Calculated properties

We ran PBEsol on Ru2NS in Pmm2 and found that its calculated band gap is 0.0 eV.
We ran PBEsol on LaBiFe2O6 in R3 (-0.8% biaxial strain in the (0001) plane) and found that its calculated band gap is 0.0 eV. Experimentally, unstrained LaBiFe2O6 (orthorhombic perovskite, Pnma) has a band gap of 2.17 eV (ceramic, UV-Vis-NIR diffuse reflectance).
When cotunnite hafnium oxide (biaxially strained by +1% in the (010) plane) is calculated with PBEsol, the calculated band gap is 3.2 eV. Experimentally, unstrained HfO2 (phase not stated) has a band gap of 5.8 eV.
We ran r2SCAN on Be<sub>2</sub>Ta<sub>3</sub> in No. 127 and found that its calculated band gap is 0.0 eV. Experiment gives it a band gap of 0 eV (tetragonal, a metal, no gap).
We ran LDA on YZn in No. 225 and found that its calculated band gap is 0.0 eV. In the lab, YZn (Pm-3m) shows a band gap of 0 eV (a metal, no gap).
When Mo<sub>2</sub>S<sub>3</sub>Se in No. 11 is calculated with HSE06@PBE, the calculated band gap is 1.3 eV. Measurements on Mo2S3Se (alloy, P63/mmc) find an optical gap of 1.79 eV (1 layer, photoluminescence).
We ran LDA on In<sub>3</sub>GaN<sub>4</sub> in No. 186 (+2% biaxial strain parallel to (10-10), zero out-of-plane strain) and found that its calculated band gap is 0.0 eV.
When YInGa<sub>6</sub>N<sub>8</sub> in No. 12 is calculated with PBEsol, the calculated band gap is 0.0 eV.